Compound  Space group  System  Theory  Result  lab value
CuCd₄P₃ (copper cadmium phosphide)  P-6m2  pressurized to 1 GPa  r2SCAN meta-GGA  lattice parameter a 4.618 Å; cell length c 8.721 Å; ρ 6.249 g/cc; ⟨dNN⟩ 2.611 Å; average distance from the Cd site to its first coordination shell 2.931 Å  -
GeSi₂N₄  Pm  -3% strain applied along the [010] axis  DFT (PBEsol)  lattice parameter a 7.788 Å; unit cell dimension b 2.877 Å; cell length c 7.811 Å; ρ 4.037 g/cc; ⟨dNN⟩ 1.739 Å; shortest Si–neighbor distance in the first coordination shell 1.719 Å  -
Ca₃PSb  Pmm2  -0.75% biaxial strain parallel to (010)  DFT (PBEsol)  lattice parameter a 4.532 Å; unit cell dimension b 5.276 Å; cell length c 6.968 Å; ρ 2.720 g/cc; ⟨dNN⟩ 2.894 Å; shortest P–neighbor distance in the first coordination shell 2.835 Å  -
stannite Cu2CdSnSe4  I-42m  -  DFT (PBE)  lattice parameter a 5.922 Å; cell length c 11.61 Å; ρ 5.498 g/cc; ⟨dNN⟩ 2.499 Å  a = 5.834, c = 11.404 Å (experimental column), density = 5.77 g/cm³ (tetragonal)
ordered W₀.₂₅Mo₀.₇₅S₀.₇₅Te₁.₂₅  Pm  pressurized to 4 GPa  rev-vdW-DF2  lattice parameter a 5.745 Å; unit cell dimension b 3.343 Å; cell length c 13.28 Å; ρ 7.855 g/cc; ⟨dNN⟩ 2.528 Å; shortest Te–neighbor distance in the first coordination shell 2.701 Å  -
α-tricadmium tellurate  -  -1.5% biaxial strain parallel to (010)  DFT (PBEsol)  lattice parameter a 5.433 Å; unit cell dimension b 5.745 Å; cell length c 9.625 Å; ρ 7.506 g/cc; ⟨dNN⟩ 2.032 Å; shortest O–neighbor distance in the first coordination shell 1.929 Å  Cd3TeO6 (P21/c): a = 5.499, b = 5.639 Å (X-ray diffraction, on the paper's own axes)
ordered Cd₀.₆₂₅Zn₀.₃₇₅Te  Cm  -  DFT (PBE)  lattice parameter a 29.93 Å; unit cell dimension b 4.554 Å; cell length c 7.919 Å; ρ 5.497 g/cc; ⟨dNN⟩ 2.749 Å; ∠(a, c) of the conventional cell 95.22 deg  -
Heusler MnRh₂Sn  -  -  DFT (PBE)  lattice parameter a 6.293 Å; ρ 10.11 g/cc; ⟨dNN⟩ 2.725 Å  a = 6.252 Å (L21, 298 K)
Ir-Al compound IrAl₂  P4/mmm  -  DFT (PBE)  lattice parameter a 4.290 Å; cell length c 2.817 Å; ρ 7.884 g/cc; ⟨dNN⟩ 2.566 Å; shortest Ir–neighbor distance in the first coordination shell 2.566 Å; first-shell Ir bond distance (max.) 2.817 Å  -
CsCl-type nickel monoaluminide  -  +1.5% biaxial strain parallel to (111)  DFT (PBE)  lattice parameter a 2.914 Å; ρ 5.750 g/cc; ⟨dNN⟩ 2.487 Å; shortest Ni–neighbor distance in the first coordination shell 2.487 Å; first-shell Ni bond distance (max.) 2.536 Å; lattice strain Δd/d0 of the (111) planes -0.699 %  unstrained NiAl (CsCl type (B2), Pm-3m): a = 2.886 Å; unstrained NiAl (Pm-3m): density = 5.86 g/cm³
defect chalcopyrite cadmium gallium sulfide  -  -  DFT (PBEsol)  lattice parameter a 5.520 Å; cell length c 10.27 Å; ρ 4.034 g/cc; ⟨dNN⟩ 2.335 Å; shortest Cd–neighbor distance in the first coordination shell 2.516 Å; first-shell Cd bond distance (max.) 2.516 Å  a = 5.577, c = 10.08 Å (defect chalcopyrite, 298 K), density = 4.03 g/cm³ (defect chalcopyrite)
Sr2AlTaO6  P4/mmm  +2% biaxial strain in the (001) plane  DFT (PBEsol)  lattice parameter a 4.003 Å; cell length c 7.700 Å; ρ 6.450 g/cc; ⟨dNN⟩ 2.088 Å; shortest Ta–neighbor distance in the first coordination shell 1.945 Å; first-shell Ta bond distance (max.) 2.001 Å  -